{"formula": "Pt on H on GaAs(110)", "xc": "Our DFT code (r²SCAN)", "electron Schottky barrier [eV]": 0.841}
{"formula": "Zn2(terephthalate)(terephthalate)(dabco)", "xc": "Our DFT code (PBE-D4)", "CF₄ binding energy [kJ mol⁻¹]": 19.9, "CHF₃ binding energy [kJ mol⁻¹]": 30.3, "largest cavity diameter [Å]": 9.30, "pore limiting diameter [Å]": 7.6}
{"formula": "lanthanum(101̄1) surface", "sg": "P6/mmm", "xc": "DFT (PBE)", "work function Φ [eV]": 2.93, "experimental value": "La (α, hexagonal, P63/mmc): work function = 3.5 eV"}
{"formula": "Ca₂MgSb₂", "sg": "Pnma", "xc": "r2SCAN meta-GGA", "magnetic moment per atom [Bohr magnetons per atom]": 0.00}
{"formula": "AuScS₂", "sg": "P6₃/mmc", "xc": "r²SCAN+rVV10", "crystal density [g/cm³]": 5.68, "atomization energy per atom [eV atom⁻¹]": 4.91}
{"formula": "AcPaO₄(100) surface", "sg": "Cmc2₁", "xc": "r²SCAN+rVV10", "E_surf [J/m^2]": 1.17}
{"formula": "GaAs with 20% GaP, doped with 10^19.9 cm⁻³ Be, grown at 1000 °C with anion share 0.53", "xc": "Our DFT code (r²SCAN)", "common logarithm of the number of holes per cubic centimeter": 19.87, "supersaturation expressed as a chemical potential difference [eV]": -0.504}
{"formula": "Ba₈Ge₈H₃", "sg": "Cmm2", "xc": "r²SCAN+rVV10", "average volume per atom [A^3/atom]": 28.3}
{"formula": "Pt₂BiSb", "sg": "P6̄m2", "xc": "r2SCAN meta-GGA", "average volume per atom [A^3/atom]": 22.0}
{"formula": "Be₂Al₂SnO₇", "sg": "R32", "xc": "r²SCAN+rVV10", "electron DOS mass [m_e]": 0.55, "electron effective mass in the lightest direction [m_e]": 0.55, "maximum directional electron effective mass [m_e]": 0.61, "splitting between the lowest and next conduction bands at the conduction band minimum [eV]": 3.48, "hole density-of-states effective mass [m_e]": 7.69, "effective hole mass m_h* along the direction of smallest mass [m_e]": 1.41}
{"formula": "TbNiGe₂(131) surface", "sg": "Cmcm", "xc": "RPBE", "adsorption energy of intact N₂ (RPBE) [eV]": -0.30}
{"formula": "Li–O in Al20Ga16N36", "xc": "VASP (PBE+U)", "trap level above the valence band edge [eV]": 1.130, "log₁₀ of the hole capture rate constant [cm³/s]": -6.19, "temperature of the DLTS peak maximum [K]": 485, "radiative capture coefficient C_n [10⁻¹³ cm³/s]": 0.178}
{"formula": "SiO2: α-quartz with 1 F and 2 H added, in charge state −1, structure 5166e2", "xc": "r2SCAN meta-GGA", "relative energy (starting structure = 0) [eV]": -2.04}
{"formula": "LaThMg4", "sg": "F-43m", "xc": "r2SCAN meta-GGA", "average volume per atom [A^3/atom]": 27.1}
{"formula": "Si: the Si(001) surface with 1 N, 3 P and 2 H added, and 3 Si removed, structure b9956e", "xc": "Our DFT code (PBEsol)", "relative energy (starting structure = 0) [eV]": 0.04}
{"formula": "sodium orthoantimonate", "sg": "P2/c", "xc": "r2SCAN meta-GGA", "average volume per atom [A^3/atom]": 12.1, "experimental value": "volume = 12.21 Å³/atom (diffraction)"}